DFT-r2SCAN predicts that Ca₆GeAsN₂ [P4₂/mnm, #136] has a calculated band gap of 0.00 eV.
DFT-r2SCAN gives CdZrO₃ [R3̄, #148] a B0 of 153 GPa.
DFT-HSE06 gives KCuPtS₃ [Cmcm, #63] a calculated band gap of 0.17 eV.
As measured, BiSbO4 (C2/c) has a volume of 12.86 Å³/atom (293 K, diffraction). r²SCAN+rVV10 gives kyawthuite (BiSbO4) [C2/c] a volume of 12.9 Å3/atom.
r²SCAN+U predicts that FeTi6GeO16 [Pmmn] has a B0 of 222 GPa.
G0W0@r²SCAN (with r²SCAN's spin-orbit coupling added) gives HfZr₃Sn₄O₁₂ [P1, #1] a calculated smallest direct gap from G0W0 with spin-orbit coupling of 3.40 eV and a smallest vertical gap minus band gap by single-shot GW including spin-orbit effects of 0.08 eV.
r²SCAN+rVV10 gives Pb₆La₂HfSn₂Te₁₃ [P1̄, #2] a total magnetic moment per atom of 0.00 μ_B/atom.
DFT-PBEsol predicts that CuBe₄AlO₆ [P6₃/mmc, #194] has a shear modulus of 122 GPa and an E-modulus of 305 GPa.
r²SCAN+rVV10 predicts that AuCd4 [I4/m] has a D_calc of 10.95 g cm⁻³, an E_coh of 1.90 eV atom⁻¹ and a DOS at the Fermi level of 0.387 per eV per atom.
DFT-r2SCAN gives Ta₄MoCN₄ [C2, #5] a D_calc of 13.76 g cm⁻³, an E_coh of 7.51 eV atom⁻¹ and a DOS at the Fermi level of 0.046 per eV per atom.
DFT-HSE06 predicts that TlAg₆V₅F₃₆ [C2/m, #12] has a calculated band gap of 0.83 eV.
DFT-r2SCAN gives Ga₅Al₃GeO₁₄ [C2/m, #12] a volume of 10.2 Å3/atom.
DFT-r2SCAN predicts that the (110) surface of InGa3N4 [Pmn21] has a surface energy γ of 1.78 J/m².
DFT-r2SCAN gives Nb₂Mo₃Ni₇P₁₁S₂ [P3m1, #156] a D_calc of 6.10 g cm⁻³, a formation energy with respect to competing phases of 25 meV/atom, an E_coh of 4.90 eV atom⁻¹ and a DOS at the Fermi level of 0.35 per eV per atom.
GW (G0W0@r²SCAN) predicts that BaSm₂PdO₅ [P4/mbm, #127] (remark: 4f levels left out) has a calculated band gap of 4.18 eV.
DFT-r2SCAN gives Na₂Ba₉Sn₃O₄(021) surface [Cmmm, #65] a r²SCAN adsorption energy E_ads of molecularly adsorbed NH₃ of -0.76 eV.
r²SCAN+rVV10 predicts that ScAl₁₃As₁₄ [R3, #146] has a shear modulus of 38 GPa and an E-modulus of 98 GPa.
DFT-r2SCAN gives Hf₂SbAs [P6₃/mmc, #194] a total magnetic moment per atom of 0.00 μ_B/atom.
DFT-r2SCAN gives Be₃TaN₃(101̄1) surface [P6̄m2, #187] (remark: may be polar) a surface energy γ of 2.45 J/m².
DFT-r2SCAN gives Pt₁₄CuGe [P4/mmm, #123] a volume of 15.1 Å3/atom.
DFT-r2SCAN predicts that TiTaReAu [P4/nmm, #129] has a total magnetic moment per atom of 0.00 μ_B/atom.
DFT-PBEsol predicts that NiAlGe [F4̄3m, #216] has a B0 of 134 GPa.
DFT-r2SCAN predicts that Al₂Se₃(110) surface [Imm2, #44] has a surface energy γ of 0.45 J/m².
DFT-r2SCAN gives LaTi₃NbN₅ [Cmc2₁, #36] a shear modulus of 112 GPa and an E-modulus of 280 GPa.
DFT-r2SCAN predicts that KMg6Hf11Cd3ZnB30 [P31m] has a volume of 12.8 Å3/atom.
DFT-HSE06 gives Li4Ba3Si2N6 [C2/m] a calculated band gap of 2.65 eV.
DFT-r2SCAN gives InTi₄S₈(0001) surface [R3̄m, #166] a surface energy γ of 0.11 J/m².
DFT-HSE06 predicts that Li2Cu2SiTe3Se [Pnma] has a calculated band gap of 1.54 eV.
DFT-r2SCAN gives WPd₈ [I4/mmm, #139] a total magnetic moment per atom of 0.00 μ_B/atom.
RPBE predicts that the (100) surface of rock-salt HfN [Fm-3m] has a DFT-RPBE adsorption energy E_ads of H of -0.41 eV.
RPA, on RPBE's structures gives NiAs-type RhTe(101̄0) surface (sites: 1) an O adsorption energy (RPA) of 1.61 eV, a ΔE_ads of OH at the RPA level of 0.27 eV and an E_ads(O) − E_ads(OH) (RPA) of 1.35 eV.
DFT-r2SCAN gives Ti₄GaGe [Pmma, #51] a calculated band gap of 0.00 eV.